PtMg (P213): calculated and measured properties

Lattice constant a
- calculated, PBE: 5.089 Å
- calculated, r²SCAN: 5.039 Å
- calculated, PBEsol: 5.028 Å
- expt.: 4.86 Å (B20)
- expt.: 4.863 Å (FeSi type (B20))

Formation energy
- calculated, PET-OMat-S (machine-learned potential): -0.712 eV/atom
- calculated, PET-OMAD-S (machine-learned potential): -0.654 eV/atom
- calculated, r²SCAN: -0.75 eV/atom
- calculated, PBEsol: -0.665 eV/atom
- calculated, LDA: -0.698 eV/atom
- calculated, PBE: -0.705 eV/atom
- calculated, PET-MAD-S 1.6 (machine-learned potential): -0.755 eV/atom
- expt.: -157 kJ/mol, or -0.816 eV per atom (formation enthalpy, give or take 0.022, at 298 K, by solution calorimetry)